Computed values

| Compound | Symmetry | System | measured | Functional | Remark | ω_max(Γ) [1/cm] |
|---|---|---|---|---|---|---|
| Co2AlGe | P4/mmm | - | - | DFT (r2SCAN) | without LO-TO splitting | 355 |
| LuRuIrGa2 | I-4m2 | - | - | hybrid DFT (HSE06) | without LO-TO splitting | 286 |
| ordered BaZn2AlSi0.5Ge0.5 | Amm2 | - | - | DFT-PBEsol | without LO-TO splitting | 337 |
| RbK2CuSe2 | I4/mmm | - | - | DFT (r2SCAN) | without LO-TO splitting | 335 |
| AgNi2AlO4 | I-42m | under biaxial strain of +2.4% in the (110) plane, other dimensions fixed | - | SevenNet-l3i5 (machine-learned potential) | doubtful: the cells may differ in a second way, such as a distortion that only some of them made, so their differences needn't come from the stated change; without LO-TO splitting | 633 |
| Sn3Pb5O12 | P1 | -0.5% biaxial strain in the (001) plane | - | DFT (r2SCAN) | without LO-TO splitting | 628 |
| HfSn3O8 | Pm | - | - | DFT-PBEsol | without LO-TO splitting | 739 |
| CdSnS2 | P4/mmm | - | - | optB88-vdW | without LO-TO splitting | 172 |
| NbW2CN2 | Cm | - | - | DFT-PBEsol | without LO-TO splitting | 676 |
| CsBrF2 | Pnnm | - | - | DFT-PBEsol | without LO-TO splitting | 450 |
| BaMgHg2Al2 | P-3m1 | - | - | PET-MAD-S 1.6 (machine-learned potential) | without LO-TO splitting | 249 |
| In5AlAs3Bi3 | P3m1 | - | - | N12 | without LO-TO splitting | 331 |
| CdSc3C | Pm-3m | - | - | DFT-PBEsol | without LO-TO splitting | 391 |
| Al3P2As | I-4m2 | - | - | PET-OMat-S (machine-learned potential) | without LO-TO splitting | 432 |
| γ-selenious anhydride | - | - | - | rVV10 | without LO-TO splitting | 862 |
| VCu | Pm-3m | - | - | DFT (r2SCAN) | without LO-TO splitting | 201 |
| ordered Zn0.5Cd0.25Hg0.25S0.75Se0.25 | Pm | under biaxial strain of +2.4% in the (001) plane, other dimensions fixed | - | Stillinger-Weber (force field) | without LO-TO splitting | 418 |
| MnSiO3 | R-3 | - | - | hybrid DFT (HSE06) | without LO-TO splitting | 801 |
| ordered Ga0.5Al0.5P | C2/m | - | - | r2SCAN+D3(BJ) | without LO-TO splitting | 477 |
| TaTi2MoCo2 | Fmm2 | - | - | SevenNet-l3i5 (machine-learned potential) | without LO-TO splitting | 308 |
| A15 V3Sn | - | under biaxial strain of +1% in the (001) plane, other dimensions fixed | - | CHGNet 0.3.0 (machine-learned potential) | without LO-TO splitting | 190 |
| Sc3LiAl2 | P4/mmm | - | - | PET-MAD-S 1.6 (machine-learned potential) | without LO-TO splitting | 363 |
| CaLaRhPt | Amm2 | cell parameters taken from CaLaRhNi | - | MACE-MPA-0 (machine-learned potential) | without LO-TO splitting | 188 |
| Si4GeSn3 | Pmm2 | +0.8% biaxial strain in the (010) plane | - | GFN1-xTB (tight binding) | without LO-TO splitting | 471 |
| Ni2Sn | Fd-3m | - | - | SevenNet-0 (machine-learned potential) | without LO-TO splitting | 313 |
| HfPtNiIn | F-43m | - | - | DFT-PBEsol | without LO-TO splitting | 162 |
| In5N4Sb | R3m | - | - | DFT (r2SCAN) | without LO-TO splitting | 597 |
| MgZnCdBeSe4 | I-4 | - | - | Hartree-Fock | without LO-TO splitting | 430 |
| Ga3PAs2 | I-4m2 | - | - | DFT (r2SCAN) | without LO-TO splitting | 355 |
| MgY2N | P6_3/mmc | - | - | DFT-PBEsol | without LO-TO splitting | 401 |
| aluminum orthovanadate (AlVO4) | F-43m | - | - | MACE-MPA-0 (machine-learned potential) | without LO-TO splitting | 975 |
| magnesium orthogermanate (Mg2GeO4) | Cmc2_1 | at a pressure of 5 GPa | Mg2GeO4 (Fd-3m) at ambient pressure: highest zone-centre phonon = 777 cm⁻¹ (powder, Raman) | r2SCAN+D3(BJ) | without LO-TO splitting | 790 |